[PET-MAD-S 1.6 (machine-learned potential)] Ca2SrTi3O9 [Cmmm], at 4 GPa: volume = 11.3 Å³/atom
[PET-OMAD-S (machine-learned potential)] Pd (palladium), under biaxial strain of +1% in the (001) plane: volume = 14.6 Å³/atom; vs experimental value: unstrained Pd (Fm-3m): volume = 14.75 Å³/atom (diffraction)
[DFT-PBEsol] SnSi5C6 [P3m1], +1.5% uniaxial strain along [0001]: volume = 11.4 Å³/atom
[DFT-PBEsol] Zn2HgO3 [R3], under biaxial strain of +3.6% in the (0001) plane: volume = 13.9 Å³/atom
[DFT-PBEsol] Sn2Si3CGe4 [R3m]: volume = 21.6 Å³/atom
[MACE-MPA-0+D3(BJ) (machine-learned potential)] NbTaMgO6 [P42nm], under biaxial strain of +2.25% in the (001) plane: volume = 12.0 Å³/atom
[MACE-MPA-0 (machine-learned potential)] MoTi2CN2 [P-3m1], [1-100] axis strained uniaxially by +1.6%: volume = 10.1 Å³/atom
[MACE-MPA-0 (machine-learned potential)] β-trigermanium tetranitride [P63/m]: volume = 12.7 Å³/atom